## orthorhombic Ag2 Hg1 S4 Sn1 (Ama2)
TASK results
me*: 0.13 mₑ

## cubic C12 O12 Ru4 S4 (I4̄3m)
hybrid DFT (HSE06) results
me*: 3.06 mₑ

## C14H14PtO16 (P-1)
vdW-DF results
me*: 2.09 mₑ

## 2H-CuAlO2 (P63/mmc), +0.8% uniaxial strain along [11-20]
mTASK results
remark: doubtful: differences from other cells or methods may come from unequal k-meshes, smearings or other settings
me*: 0.73 mₑ

## NaSrSbCl6 (P312), on the lattice of NaCaSbCl6
DFT (r2SCAN) results
remark: doubtful
me*: 2.06 mₑ

## orthorhombic Al2 Ga1 N4 Y1 (Cmmm), lattice parameters set to ScAl₂GaN₄ values
DFT (PBEsol) results
me*: 0.40 mₑ

## monoclinic Ag1 Al1 Mg1 Se3 (Cm), uniaxial strain ∥ [010]: -1%
DFT (r2SCAN) results
me*: 0.19 mₑ

## trigonal Hf2 S7 Se1 Zr2 (P3m1), uniaxial ε_[0001] = +2%, ε⊥ = 0
HSE06+D3 results
me*: 0.64 mₑ

## tetragonal Au1 Cu1 I6 K2 (I4/mmm)
DFT (PBEsol) results
me*: 0.23 mₑ

## In3GaAl6As6Sb4 (C2), +1% uniaxial strain along [100]
DFT (PBEsol) results
me*: 0.05 mₑ

## rhombohedral Rb1 Rh1 S2 (R3̄m)
DFT-LDA results
me*: 0.34 mₑ

## C5FeO5 (C2/c), at 1 GPa
LDA+U results
me*: 3.52 mₑ

## C4H12Sb10S8 (P-1), at 2 GPa
r2SCAN+D3(BJ) results
me*: 0.76 mₑ

## rutile SnO2 (P42/mnm), +1.5% biaxial strain in the (100) plane
AM05 results
me*: 0.17 mₑ
experiment: unstrained SnO2 (rutile, P42/mnm): electron mass = 0.24 m_e

## trigonal ordered In₀.₅Ga₀.₅P (P3m1), under biaxial strain of +1.5% in the (0001) plane
AM05 results
me*: 0.08 mₑ
experiment: In0.5Ga0.5P (alloy, F-43m): electron mass = 0.092 m_e (film, optically detected cyclotron resonance)

## monoclinic Cu2 K1 Rb3 Sb2 (Pm), uniaxial strain ∥ [100]: -3.6%
GLLB-SC results
me*: 0.58 mₑ